Compound, Symmetry, System, Functional, Remark, Result, observed
monoclinic TiPt7Si5Ge3, Pm, uniaxially strained by +2.25% along [100], GGA-PBEsol, -, ⟨ε⊥⟩ -0.802 %, -
trigonal ordered Ge1.5Si1.5N4, P3, "+3% biaxial strain parallel to (11-20), zero out-of-plane strain", GGA-PBEsol, -, CBM effective mass 0.35 m_e, -
tetragonal niobium nitride, I41md, "-2.25% biaxial strain parallel to (001), zero out-of-plane strain", GGA-PBE, doubtful: the gap is so narrow that the bands may be crossed or inverted, calculated electronic band gap 0.10 eV, "unstrained NbN (Fm-3m): band gap 0 eV (a metal, no gap)"
TiSnTaTe6, -, nanosheet, r²SCAN, -, formation energy -0.41 eV per atom, -
orthorhombic Zr2Au3In3, Amm2, -, SevenNet-l3i5 (machine-learned potential), -, lowest zone-center optical phonon frequency (negative if imaginary) 17.55 cm-1, -
InB2N3, -, "nanosheet, in-plane uniaxial ε = +1.5%, ⊥ shortest lattice translation", GGA-PBE, -, E_vac − E_CBM 2.08 eV, -
trigonal ScTaS2, P-3m1, +4.5% isotropic strain within the (11-20) plane, GGA-PBE, -, strain energy 48.49 meV atom⁻¹; avg. in-plane stress (+ = tension) 10.74 GPa, -
tetragonal AlNbRu6, P4/mmm, -, r²SCAN, -, electronic DOS in a window of about ±0.2 eV centered on the Fermi energy 1.240 states/eV per atom, -
Li2PbNBi, P4mm, -, PET-OMAD-S (machine-learned potential), -, lowest zone-center optical phonon frequency (negative if imaginary) -82.39 cm-1, -
rhombohedral ScNbPS2, R3m, -, PBE+D3(BJ), -, mean atomic volume 18.6 Å³ per atom, -
hexagonal Co2Ni2SiGe, P-6m2, at 4 GPa, GGA-PBE, -, mean atomic volume 11.1 Å³ per atom, -
rhombohedral PbMg4SeTe4, R3m, -, r2SCAN+rVV10, -, CBM effective mass 0.72 m_e, -
trigonal In4Al2N3Sb3, P3m1, -, PET-OMat-S (machine-learned potential), without LO-TO splitting, top zone-centre optical mode 695 cm-1, -
rhombohedral magnesium tin nitride, R3m, uniaxially strained by +2% along [0001], GGA-PBE, -, lattice parameter a 3.427 angstrom; c-axis length 17.31 angstrom; theoretical density 4.838 g/cm^3; mean nearest-neighbor separation 2.072 angstrom; minimum first-shell distance around Sn 2.018 angstrom; maximum first-shell bond length around tin 2.166 angstrom, -
orthorhombic GeSiCSn, Pmm2, -, AM05, -, formation energy 0.42 eV per atom, -
orthorhombic Hf3GeO8, Cmmm, -, SCAN, doubtful, CBM effective mass 0.51 m_e, -